distorted rutile MoO2: theory against experiment

Volume
- calculated, vdW-DF3-opt2: 11.01 Å³/atom
- calculated, DFT-PBEsol: 10.84 Å³/atom
- calculated, optB86b-vdW: 11.02 Å³/atom
- calculated, DFT (r2SCAN): 10.95 Å³/atom
- calculated, SCAN: 10.93 Å³/atom
- calculated, PBE0: 10.92 Å³/atom
- calculated, revTPSS: 11.03 Å³/atom
- calculated, hybrid DFT (HSE06): 10.91 Å³/atom
- calculated, r2SCAN+D3: 10.88 Å³/atom
- calculated, r2SCAN+D4: 10.89 Å³/atom
- calculated, optB88-vdW: 11.14 Å³/atom
- calculated, r2SCAN+rVV10: 10.88 Å³/atom
- calculated, DFT (LDA): 10.62 Å³/atom
- calculated, DFT-PBE: 11.16 Å³/atom
- lab: 10.96 Å³/atom (diffraction)
- lab: 10.83 Å³/atom (diffraction)

Density
- calculated, r2SCAN0: 6.49 g/cm³
- calculated, r2SCAN+rVV10: 6.51 g/cm³
- calculated, DFT (r2SCAN): 6.47 g/cm³
- calculated, r2SCANh: 6.47 g/cm³
- calculated, DFT-PBEsol: 6.53 g/cm³
- lab: 6.5 g/cm³ (monoclinic (distorted rutile))
- lab: 6.534 g/cm³
- lab: 6.4 g/cm³ (283 K)
- lab: 6.47 g/cm³ (given as specific gravity)

Resistivity at 300 K
- calculated, DFT (r2SCAN): 37 μΩ cm
- lab: 298.1 μΩ cm